With DFT-r2SCAN, we obtain for monoclinic IrZnNd2O6 [P21/c] a V/N of 12.3 Å³/atom.
With DFT-r2SCAN, we obtain for Zn$_{4}$Te$_{3}$S [R3m] a V/N of 26.3 Å³/atom.
Calculations on SrO$_{2}$ [Immm] with DFT-r2SCAN yield a V/N of 15.2 Å³/atom. Measurements on SrO2 (I4/mmm) find a volume of 13.76 Å³/atom (diffraction).
With DFT-r2SCAN, we obtain for TiPo [P63/mmc] a V/N of 26.2 Å³/atom. When it is measured, the volume is 22.66 Å³/atom (diffraction).